Within HISS, NaInSe2 in R-3m (on the r2SCAN structure) is found to have a theoretical E_g^dir of 2.43 eV.

Experiment gives Tl2S (R3) a band gap of 1.12 eV (anti-CdI2-type superstructure, optical absorption). Within r2SCANh, Tl2S in R3 (on the r2SCAN+rVV10 structure) is found to have a theoretical E_g^dir of 1.70 eV.

Within PBE0, Ca2AlNbO6 in P21/c is found to have a theoretical E_g^dir of 6.02 eV.

In the lab, Gd3Ga5O12 (Ia-3d) shows a band gap of 5.66 eV (single crystal, spectroscopic ellipsometry and transmittance). Gd3Ga5O12 in Ia-3d was studied in HSE06+D3, where its theoretical E_g^dir equals 5.32 eV.